DFT results

r²SCAN+rVV10 gives Bi3SbTe6 in R-3m (at 2 GPa) a volume of 33 Å³/atom.
PBEsol+U gives F6NiPt in R-3 a volume of 12 Å³/atom. Measurements on it find a volume of 12.00 Å³/atom (diffraction).
rVV10 gives He in Fm-3m (at 4 GPa) (remark: doubtful: two programs disagree under rVV10) a volume of 8 Å³/atom.
GGA-PBEsol gives HfSi8Ta2Ti in P2 a volume of 15 Å³/atom.